Simulation summary

As measured, Ag2Te (P21/c) has a band gap of 0.06 eV. When Ag2Te (space group Cmcm) is calculated with TASK, the theoretical band gap E_g is 1.0 eV.

We ran DFT-PBEsol on ordered Ni2Si0.5Ge0.5 (space group Imma) and found that its density of states within about 0.4 eV of the Fermi energy is 0.306 states/eV per atom.